Simulation summary

Crystal, Symmetry, System, Theory, Remark, Result, measured
antifluorite magnesium germanide, -, -, DD-r2SCANH, -, theoretical largest eigenvalue gap in the neighborhood of the Fermi level 0.680 eV; theoretical energy separation between the highest filled and lowest empty states 0.680 eV, band gap 0.54 eV (polycrystal)
gadolinium pyrosilicate, C2/m, "point defect Vac_O (q = 0) (site 3 of 3), 33 atoms/cell", TASK, -, theoretical largest eigenvalue gap in the neighborhood of the Fermi level 3.623 eV; theoretical energy separation between the highest filled and lowest empty states 3.623 eV, -
Ga3AlP2As2, Fmm2, -, r2SCAN+D3(BJ)-ATM, -, theoretical largest eigenvalue gap in the neighborhood of the Fermi level 1.547 eV; theoretical energy separation between the highest filled and lowest empty states 1.547 eV, -
MgCdZn2Te4, Pm, "point defect As_Te (next to 1 Cd, 2 Mg and 1 Zn), 6.25% As-doped", hybrid DFT (HSE06), -, theoretical largest eigenvalue gap in the neighborhood of the Fermi level 1.315 eV; maximum spin magnetic moment on a single atom 0.315 Bohr magnetons, -
Ba2Lu2O5, Ima2, "point defect P_O (site 1 of 3), 1 out of 20", hybrid DFT (HSE06), -, theoretical largest eigenvalue gap in the neighborhood of the Fermi level 2.027 eV; theoretical energy separation between the highest filled and lowest empty states 2.027 eV; total spin moment m_s of the cell 1 Bohr magnetons; maximum spin magnetic moment on a single atom 0.565 Bohr magnetons, -
HfTi3O8, Cm, -, LAK, -, theoretical largest eigenvalue gap in the neighborhood of the Fermi level 2.880 eV; theoretical energy separation between the highest filled and lowest empty states 2.880 eV, -
K2FeC4O4, Fddd, "point defect Co_Fe, 1 out of 4", DFT-PBEsol, -, theoretical largest eigenvalue gap in the neighborhood of the Fermi level 2.595 eV; theoretical energy separation between the highest filled and lowest empty states 0.000 eV, -
InGaAl2N4, Amm2, "point defect Vac_In (q = 0), 32 atoms/cell", rSCAN, -, theoretical largest eigenvalue gap in the neighborhood of the Fermi level 0.523 eV; theoretical energy separation between the highest filled and lowest empty states 0.438 eV, -
LiBaP, P63/mmc, -, LAK, -, theoretical largest eigenvalue gap in the neighborhood of the Fermi level 1.596 eV; theoretical energy separation between the highest filled and lowest empty states 1.596 eV, -
InGaAl3P5, Cm, -, hybrid DFT (HSE06), -, theoretical largest eigenvalue gap in the neighborhood of the Fermi level 1.837 eV; theoretical energy separation between the highest filled and lowest empty states 1.837 eV, -
SrLa2O4, Fd-3m, -, HISS, -, theoretical largest eigenvalue gap in the neighborhood of the Fermi level 5.851 eV; theoretical energy separation between the highest filled and lowest empty states 5.851 eV, -
K2SrSnBr6, R3, "neutral Br vacancy (site 1 of 2), 30-atom cell", DD-PBE0, doubtful, theoretical largest eigenvalue gap in the neighborhood of the Fermi level 2.690 eV, -
2H-silver aluminate, -, "point defect Ga_Al, 1 out of 8", hybrid DFT (HSE06), -, theoretical largest eigenvalue gap in the neighborhood of the Fermi level 2.821 eV; theoretical energy separation between the highest filled and lowest empty states 2.821 eV, "undoped AgAlO2 (orthorhombic β, Pna21): band gap 2.95 eV"
NiPbF6, R-3, -, hybrid DFT (HSE06), -, theoretical largest eigenvalue gap in the neighborhood of the Fermi level 2.970 eV; theoretical energy separation between the highest filled and lowest empty states 2.970 eV; maximum spin magnetic moment on a single atom 1.790 Bohr magnetons, -
In2S2Se, -, ultrathin sheet, r2SCAN+SOC, -, theoretical largest eigenvalue gap in the neighborhood of the Fermi level 0.973 eV; theoretical energy separation between the highest filled and lowest empty states 0.973 eV, -
InGa4P2As3, I-4m2, "neutral P-on-Ga antisite (next to 4 As), 50-atom cell", DD-r2SCANH, -, theoretical largest eigenvalue gap in the neighborhood of the Fermi level 0.749 eV; theoretical energy separation between the highest filled and lowest empty states 0.727 eV, -
potassium tetrafluorobromate, I4/mcm, "point defect Vac_F (q = 0), 24 atoms/cell", DFT (LDA), -, theoretical largest eigenvalue gap in the neighborhood of the Fermi level 1.819 eV; theoretical energy separation between the highest filled and lowest empty states 0.637 eV, -
stannite copper zinc germanium sulfide, -, "point defect Au_Ge, 1 out of 4", hybrid DFT (HSE06), -, theoretical largest eigenvalue gap in the neighborhood of the Fermi level 1.108 eV; theoretical energy separation between the highest filled and lowest empty states 0.000 eV, "undoped Cu2ZnGeS4 (stannite, I-42m): band gap 2.25 eV (300 K, direct)"
In2MnZr2S6, C2/m, "point defect Zn_In, 1 out of 6", hybrid DFT (HSE06), not the ground state, theoretical largest eigenvalue gap in the neighborhood of the Fermi level 0.309 eV; theoretical energy separation between the highest filled and lowest empty states 0.309 eV; total spin moment m_s of the cell 14 Bohr magnetons; maximum spin magnetic moment on a single atom 4.543 Bohr magnetons, -
NaLiBe2As2, P-3m1, "point defect Vac_Na (q = 0), 54 atoms/cell", r2SCAN+D3(BJ), -, theoretical largest eigenvalue gap in the neighborhood of the Fermi level 1.840 eV; theoretical energy separation between the highest filled and lowest empty states 0.000 eV, -
baddeleyite-type titanium dioxide, -, "point defect Lu_Ti, 1 out of 8", DFT-PBEsol, -, theoretical largest eigenvalue gap in the neighborhood of the Fermi level 2.421 eV; theoretical energy separation between the highest filled and lowest empty states 0.000 eV, undoped TiO2 (tetragonal): band gap 3.1 eV
magnesium orthosilicate, P-3m1, -, LAK, -, theoretical largest eigenvalue gap in the neighborhood of the Fermi level 5.748 eV; theoretical energy separation between the highest filled and lowest empty states 5.748 eV, "Mg2SiO4 (forsterite, Pnma): band gap 7.8 eV"
Y3Sc4N7, R-3m, -, r2SCAN+D3(BJ), -, theoretical largest eigenvalue gap in the neighborhood of the Fermi level 0.312 eV; theoretical energy separation between the highest filled and lowest empty states 0.312 eV, -
Lu4V4SeO15, P1, -, hybrid DFT (HSE06), -, theoretical largest eigenvalue gap in the neighborhood of the Fermi level 2.279 eV; theoretical energy separation between the highest filled and lowest empty states 2.279 eV, -